First-principles data

Ba3InS4Cl (I4/mcm) by BEEF-vdW => lattice constant a 8.497 angstrom, unit-cell parameter c 14.617 angstrom [lab value: a = 8.361, c = 14.381 Å (296 K, diffraction)]
cubic barium difluoride by DFT-r2SCAN => lattice constant a 6.226 angstrom [lab value: a = 6.19 Å]
rock-salt SrS (Fm-3m) by rVV10 => lattice constant a 6.050 angstrom [lab value: a = 6.02 Å (298 K)]
tantalum(III) chloride (C2/m) by DFT-r2SCAN => lattice constant a 6.210 angstrom, unit cell dimension b 9.881 angstrom, unit-cell parameter c 6.703 angstrom, β 105.00 °